With r2SCAN+D3, we obtain for SrBi2Nb2O9 in Cmc21 (remark: without LO-TO splitting) a highest Γ-point phonon frequency of 894 cm⁻¹.
Calculations on sanbornite (barium disilicate) with revPBE+D3 yield a mean atomic volume of 15 Å3/atom. As measured, it has a volume of 15.05 Å³/atom (diffraction).
Calculations on B1 ytterbium(II) telluride with HSE06+D3 (remark: without LO-TO splitting) yield a highest Γ-point phonon frequency of 120 cm⁻¹. Measurements on it find a zone-centre TO phonon of 98 cm⁻¹ (IR).
With DFT-PBEsol, we obtain for rutile magnesium difluoride in P4₂/mnm, #136 (structure relaxed at the r²SCAN level) (remark: on the structure from r²SCAN) a high-frequency dielectric constant of 2.04. Experiment gives it an electronic permittivity of 1.9 (rutile).
Calculations on KIO4 in I41/a with r2SCAN+rVV10 yield a formation enthalpy of -0.8 eV/atom. Experiment gives it a formation enthalpy of -460.6 kJ/mol (298 K).
Calculations on hexagonal close-packed osmium with BLYP yield a single-crystal elastic constant C33 of 703 GPa, a single-crystal elastic constant C44 of 215 GPa and a single-crystal elastic constant C66 of 215 GPa. In the lab, it shows a C33 of 819.9 GPa (single crystal, 300 K), a C44 of 259.2 GPa (single crystal, 300 K) and a C66 of 268 GPa (single crystal).
Calculations on CeIn₅Rh in P4/mmm, #123 with BEEF-vdW yield a formation enthalpy of -0.4 eV/atom.
Calculations on Al₂Co₃O₁₂Si₃ garnet with r2SCAN+rVV10 yield a mean atomic volume of 9 Å3/atom. When it is measured, the volume is 9.41 Å³/atom (diffraction).
Calculations on alpha-tin(II) oxide in P4/nmm, #129 with DFT-PBEsol yield a formation enthalpy of -1.3 eV/atom. Measurements on it find a formation enthalpy of -285.8 kJ/mol (romarchite).
With PBE0, we obtain for EuCdGeSe4 in Ama2 (on the r2SCAN+rVV10 structure) a calculated electronic band gap of 2.3 eV. Experiment gives EuCdGeSe4 (Ama2) a band gap of 2.25 eV (orthorhombic).
Calculations on BiSbSe₂Te in R3m, #160 with BLYP (remark: it relaxed far from the starting structure) yield a lattice parameter a of 4.326 Å and a c-axis lattice parameter of 45.564 Å. In the lab, it shows a = 4.16, c = 29.41 Å (powder XRD of crushed crystals).
Calculations on zinc-blende aluminium arsenide in F4̄3m, #216 with revTPSS yield a bulk elastic modulus of 71 GPa. Experimentally, AlAs (F-43m) has a bulk modulus of 77 GPa (zincblende).
Calculations on Fe3Al in Fm-3m with revPBE+D3 yield a formation enthalpy of -0.2 eV/atom. When it is measured, the formation enthalpy is -78 kJ/mol (assessed experimental data).
With DFT-PBE, we obtain for Na₂S₆Sn₂Zn in Fdd2, #43 a lattice parameter a of 13.158 Å, a lattice constant b of 24.021 Å and a c-axis lattice parameter of 7.423 Å. When Na2S6Sn2Zn (Fdd2) is measured, a = 12.951, b = 23.58, c = 7.285 Å (293 K, diffraction, on the paper's own axes).
With revPBE+D3, we obtain for YCu2 in Imma a shear modulus (isotropic average) of 26.2 GPa, an E_iso of 72.1 GPa, a Poisson's ratio (polycrystalline average) of 0.375, a single-crystal elastic constant C11 of 149 GPa, a single-crystal elastic constant C12 of 67.0 GPa and a single-crystal elastic constant C13 of 97.3 GPa.
With PBE0, we obtain for hcp elemental magnesium in P6₃/mmc, #194 (remark: without LO-TO splitting) a highest Γ-point phonon frequency of 260 cm⁻¹. Experimentally, it has a highest zone-centre phonon of 7.23 THz (hcp, 290 K, Γ3+ mode, from force-constant fit to measured phonon data).
With PBE+D3, we obtain for inverse spinel triiron tetraoxide (remark: D3 may have made this false) a net magnetization of 0.6 μ_B/atom. In the lab, Fe3O4 (Fd-3m) shows a saturation moment per atom of 0.57 μB (inverse spinel).
Calculations on YbIn3 in Pm-3m with vdW-DF2 yield a formation enthalpy of -0.2 eV/atom.
Calculations on sperrylite (platinum diarsenide) with DFT-PBEsol yield a formation enthalpy of -0.5 eV/atom. In experiments on PtAs2 (Pa-3), the formation enthalpy is -175.7 kJ/mol (powder, 298 K, torsion effusion decomposition pressures).
Calculations on Fe2SiO4 in Pnma with MS2 yield a bulk elastic modulus of 187 GPa. Experimentally, Fe2SiO4 (Pnma) has a bulk modulus of 134 GPa (fayalite (olivine), single crystal, 298 K, adiabatic).
Calculations on cotunnite-type plumbous bromide with DFT-PBE yield a formation enthalpy of -0.9 eV/atom. In experiments on it, the formation enthalpy is -277.4 kJ/mol, or -0.9584 eV/atom (298 K).
With r2SCAN+D3, we obtain for marcasite iron ditelluride a net magnetization of 0.0 μ_B/atom.
Calculations on IrSe₂ (iridium(IV) selenide) in Pnma, #62 with r2SCAN0 yield a calculated E_g (direct) of 1.94 eV.
Calculations on I₆Pb₅S₂ in C2/m, #12 with HSEsol yield a calculated E_g (direct) of 2.37 eV. Experimentally, it has an optical gap of 2.0 eV (single crystal, 298 K, approximate value, reflectance).